Y6NiAl2 (Immm)
functional: DFT-r2SCAN
mass density: 4.48 g/cm^3
decomposition energy ΔEd (compound minus competing phases): 18 meV/atom
cohesive energy per atom: 4.37 eV per atom
total DOS at the Fermi energy: 0.66 per eV per atom

RhSiP (Pmn2_1)
functional: DFT-r2SCAN
mass density: 5.99 g/cm^3
decomposition energy ΔEd (compound minus competing phases): 123 meV/atom
cohesive energy per atom: 5.07 eV per atom
total DOS at the Fermi energy: 0.18 per eV per atom

MnOsSi (Pnma)
functional: DFT-r2SCAN
E_form: -0.39 eV per atom

double perovskite WMnBa2O6
functional: r²SCANh
largest atom-resolved magnetic moment: 4.23 Bohr magnetons
net magnetization: 0.00 T
measured: ordered moment = 4.5 μB (for Mn, give or take 0.1, at 2 K, by neutron diffraction, on a powder)

CaCdCl2F2 (P4mm)
functional: DFT-r2SCAN
mass density: 4.36 g/cm^3
decomposition energy ΔEd (compound minus competing phases): 126 meV/atom
cohesive energy per atom: 3.94 eV per atom

CaSn(BO3)2 (R-3)
functional: TASK
calculated Eg,dir^TASK − Eg,fund^TASK: 0.43 eV

AlCuK2P2 (Ibam)
functional: DFT-HSE06
calculated Eg: 1.81 eV

Hf4Al3 (P6/mmm)
functional: DFT-PBE
V/N: 19.3 Å³ per atom